First-principles data

Experimentally, VLaO4 (P21/c) has a volume of 13.90 Å³/atom (293 K, diffraction). According to DFT (r2SCAN), VLaO₄ (space group P4/nbm) has a volume of 13.4 Å³ per atom.
At the DFT (r2SCAN) level, CaRuSn4 (space group I4/mcm) shows a volume of 24.4 Å³ per atom.
According to DFT (r2SCAN), Y₂DyNa₃S₆ (space group C2/m) has a volume of 22.6 Å³ per atom.
At the r2SCAN+rVV10 level, YGdC₂I₂ (space group Cm) shows a volume of 24.9 Å³ per atom.